Calculated properties

- NaPdPt [Cmcm]: r²SCAN cell volume per atom 17.7 Å³ per atom
- NaCaBi [P4/nmm]: GGA-PBE cell volume per atom 36.8 Å³ per atom
- SbH$_2$AsO$_6$ [P1]: r2SCAN+rVV10 cell volume per atom 10.2 Å³ per atom
- LuRuO$_3$ [Pnma]: r²SCAN cell volume per atom 11.1 Å³ per atom
- TlBO$_2$ (thallium metaborate) [P$\bar{6}$m2]: r²SCAN cell volume per atom 15.9 Å³ per atom [expt.: TlBO2 (P41): volume = 15.91 Å³/atom (diffraction)]
- Ca$_2$LaVO$_6$ [Cmc2$_1$]: r²SCAN cell volume per atom 14.7 Å³ per atom
- TaSCl$_3$ [P$\bar{4}$2$_1$m]: r2SCAN+rVV10 cell volume per atom 25.6 Å³ per atom
- Cs$_2$NaCrI$_6$ [P$\bar{3}$m1]: r²SCAN cell volume per atom 43.6 Å³ per atom